{"formula": "CoAg₅", "sg": "P4/mmm", "xc": "r2SCAN+rVV10", "volume [Å3/atom]": 16.0}
{"formula": "InGa2Al", "sg": "R-3m", "xc": "HSE06", "volume [Å3/atom]": 20.2}
{"formula": "Ca₃SbIBr₂", "sg": "P4/mmm", "xc": "r²SCAN", "volume [Å3/atom]": 34.0}
{"formula": "D022 tantalum trialuminide", "sg": "I4/mmm", "case": "-0.5% equibiaxial strain in (100)", "xc": "EAM (force field)", "volume [Å3/atom]": 16.9, "measured": "unstrained TaAl3 (I4/mmm): volume 15.75 Å³/atom (293 K, diffraction)"}
{"formula": "SiGe3", "sg": "R3m", "case": "-3% biaxial strain in the (0001) plane", "xc": "MACE-MPA-0 (machine-learned potential)", "volume [Å3/atom]": 21.6}
{"formula": "W2NbSi6", "sg": "Fmmm", "xc": "PET-OMAD-S (machine-learned potential)", "volume [Å3/atom]": 13.7}
{"formula": "MgInBr₂Cl", "sg": "P4/mmm", "case": "uniaxially strained by +1% along [110]", "xc": "GGA-PBEsol", "volume [Å3/atom]": 27.0}
{"formula": "VPt₃", "sg": "Fmmm", "xc": "HSE06", "volume [Å3/atom]": 14.9, "measured": "VPt3 (Pm-3m): volume 14.59 Å³/atom (diffraction)"}